Calculated properties

formula & space group & lab value & method & result \\
\hline
SrCaGa$_3$ & No. 63 & - & r²SCAN & formation energy -0.6 eV/atom \\
C$_{26}$H$_{18}$Br$_2$N$_2$Ni & No. 2 & - & r2SCAN+rVV10 & energy above the convex hull 247 meV/atom; E$_{coh}$ 5.27 eV/atom; mass per unit volume 1.78 g/cm³ \\
Li$_5$Au$_5$Ge$_2$ & No. 166 & - & r²SCAN & resistivity × MFP, worst axis 34.5 ×10⁻¹⁶ Ω m² \\
Nb$_2$Mn$_5$AlB$_2$ & No. 127 & - & r²SCAN & niobium electric field gradient (V$_{zz}$) 3.52 ×10²¹ V/m²; EFG asymmetry parameter η at the Nb site 0.00; magnitude of e²qQ/h at the Nb site 27.2 MHz; maximum niobium nuclear quadrupole resonance (NQR) frequency 4.53 MHz; aluminum electric field gradient (V$_{zz}$) 0.35 ×10²¹ V/m²; EFG asymmetry parameter η at the Al site 0.00 \\
Ca$_3$Zr$_2$TaN$_6$ & No. 12 & - & r²SCAN & average volume of calcium atoms by Bader partitioning 11.5 Å³; average volume of zirconium atoms by Bader partitioning 11.0 Å³; average volume of tantalum atoms by Bader partitioning 10.5 Å³; average volume of nitrogen atoms by Bader partitioning 14.4 Å³ \\
BeB2C2 & Pmmn & - & r²SCAN & electron effective mass along the c axis 0.15 m₀; electron effective mass m$_e$* along the a direction 0.16 m₀; m$_e$*[010] 0.56 m₀ \\
BaPb2O2S & P21/m & - & r2SCAN+rVV10 shifted to the HSE06 gap & static refractive index n(0) 2.39; clamped-ion dielectric permittivity ε(∞) 5.73; refractive index n (λ = 589 nm) 2.56; Δn(λ → ∞) 0.135; double refraction for 589 nm light 0.173; Abbe number V$_d$ 10 \\
ZrTaCo$_2$ & No. 11 & - & r²SCAN & largest sphere-integrated spin magnetisation 0.86 μB \\
HgPuO2(TeO3)2 & C2/m & - & HSE & calculated band gap 2.9 eV \\
tetragonal neodymium vanadate & - & - & r2SCAN shifted to the HSE06 gap & static refractive index n(0) 2.01; clamped-ion dielectric permittivity ε(∞) 4.02; refractive index n (λ = 589 nm) 2.06; Δn(λ → ∞) 0.163; double refraction for 589 nm light 0.177; Abbe number V$_d$ 29 \\
Cs$_3$Ga$_2$S$_4$ & No. 15 & - & r2SCAN+rVV10 & occupied S 3p band center relative to the Fermi level -3.78 eV \\
ZnSnTeO$_6$ & No. 163 & - & r²SCAN & Pugh's ductility index (B/G) 2.50; speed of longitudinal sound waves 5.77 km s⁻¹; v$_t$ 2.95 km s⁻¹; Debye sound velocity v$_D$ 3.30 km s⁻¹; Debye temperature θ$_D$ 433 K; κ$_L$,min 1.3 W/(m K) \\
Ba$_2$Pd$_2$Al$_3$ & No. 12 & - & r²SCAN & width of the hyperbolic frequency range 0.00 eV; average interband contribution to Im(ε) in the 800–2500 nm range 28 \\
Ce$_2$Ni$_3$BeSi$_4$ & No. 115 & - & HSE & calculated band gap 0.0 eV \\
C15H10F3N5O2 & P-1 & - & r2SCAN + spin-orbit coupling & SOC-corrected r2SCAN band gap 1.78 eV \\
Fr$_2$NaMnH$_6$ & No. 164 & - & r2SCAN shifted to the HSE06 gap & n$_{⊥c}$ (λ = 589 nm) 1.79; refractive index along the c axis at 589 nm 1.76 \\
Rb3Pa3UN8 & R-3m & - & r2SCAN shifted to the HSE06 gap + spin-orbit coupling & static refractive index n(0) 2.31; clamped-ion dielectric permittivity ε(∞) 5.34; refractive index n (λ = 589 nm) 2.43; Δn(λ → ∞) 0.417; double refraction for 589 nm light 0.497; direct optical absorption onset E$_{onset}$ at 1 μm⁻¹ 2.97 eV \\
BiCu$_3$S$_3$ & No. 19 & volume = 19.26 Å³/atom (diffraction) & r²SCAN & cell volume per atom 19 Å³/atom \\
RbNa$_3$Au$_2$Sb$_2$ & No. 6 & - & r2SCAN+rVV10 & m$_e$*[010] 0.10 m₀; effective mass of electrons at an angle of 4° to the normal of the ab plane 0.39 m₀; effective mass of electrons at an angle of 4° to the crystallographic a axis 0.74 m₀ \\
La$_2$AuAs & No. 63 & - & r2SCAN+rVV10 & bare plasma frequency ω$_{pl}$ 2.59 eV; root-mean-square Fermi velocity 3.50 ×10⁵ m/s; product of resistivity and mean free path 29.0 ×10⁻¹⁶ Ω m²; smallest principal plasma frequency 1.13 eV; highest plasma frequency ω$_p$ in any direction 3.10 eV; electrical resistivity times electron mean free path (ρ·λ) for transport along the best axis 19.9 ×10⁻¹⁶ Ω m² \\
Sc10PdAg3 & P63/mmc & - & r²SCAN & bare plasma frequency ω$_{pl}$ 1.40 eV; root-mean-square Fermi velocity 1.86 ×10⁵ m/s; product of resistivity and mean free path 49.6 ×10⁻¹⁶ Ω m²; smallest principal plasma frequency 0.83 eV; highest plasma frequency ω$_p$ in any direction 2.12 eV; electrical resistivity times electron mean free path (ρ·λ) for transport along the best axis 22.3 ×10⁻¹⁶ Ω m² \\
BaZnH4 & I41/amd & - & r²SCAN & m$_n$* parallel to the (001) plane 0.37 m₀; electron effective mass along the c axis 0.77 m₀ \\
Mg5Ga4Sn & P4/mmm & - & r²SCAN & formation energy -0.1 eV/atom \\
La6Ge3TeSe2 & C2/m & - & r2SCAN+rVV10 & occupied Ge 4p band center relative to the Fermi level -0.78 eV; Te 5s electron count per atom (filled states) 1.6; occupied Te 5s band center relative to the Fermi level -11.31 eV; Te 5p electron count per atom (filled states) 4.5; occupied Te 5p band center relative to the Fermi level -3.08 eV; Se 4p electron count per atom (filled states) 4.6 \\
C$_{22}$H$_{28}$Br$_2$N$_4$O$_2$PdS$_2$ & No. 2 & - & r2SCAN+rVV10 shifted to the HSE06 gap & 589 nm refractive index along an indicatrix axis inclined at 32° to a 1.67; n (λ = 589 nm, E at 61° to b) 2.01; 589 nm refractive index for polarization 24° off the c-axis 2.06 \\
SrGa$_2$Si$_2$ & No. 139 & - & r²SCAN & imaginary part of the dielectric constant due to interband transitions at 0.5 eV 13; imaginary part of the dielectric constant due to interband transitions at 0.75 eV 6.6; imaginary part of the dielectric constant due to interband transitions at 1 eV 9.0; imaginary part of the dielectric constant due to interband transitions at 1.25 eV 21; imaginary part of the dielectric constant due to interband transitions at 1.5 eV 21; imaginary part of the dielectric constant due to interband transitions at 2 eV 20 \\
lead perrhenate & No. 157 & PbRe2O8 (phase not stated): density = 6.93 g/cm³ & r²SCAN & energy above the convex hull 0.0 meV/atom; E$_{coh}$ 5.44 eV/atom; mass per unit volume 6.78 g/cm³; formation energy with SOC -1.698 eV/atom \\
La$_3$Zn$_4$Sn$_4$ & No. 71 & - & r²SCAN & average interband contribution to Im(ε) in the 800–2500 nm range 28 \\
VNi$_6$Rh & No. 38 & - & r²SCAN & V 3d electron count per atom (filled states) 3.9; occupied V 3d band center relative to the Fermi level -2.76 eV; Ni 3d electron count per atom (filled states) 8.8; occupied Ni 3d band center relative to the Fermi level -2.21 eV; Rh 4d electron count per atom (filled states) 8.3; occupied Rh 4d band center relative to the Fermi level -3.58 eV \\
NaLi$_2$AlF$_6$ & No. 146 & - & r²SCAN & formation energy -3.4 eV/atom \\
SrPdIrO$_6$ & No. 163 & - & r²SCAN & average electron effective mass 25.00 m₀ \\
Hf$_4$PN$_3$ & No. 194 & - & r²SCAN & Bader partial charge averaged over Hf sites 1.92 e; Bader partial charge averaged over P sites -1.66 e; Bader partial charge averaged over N sites -2.00 e \\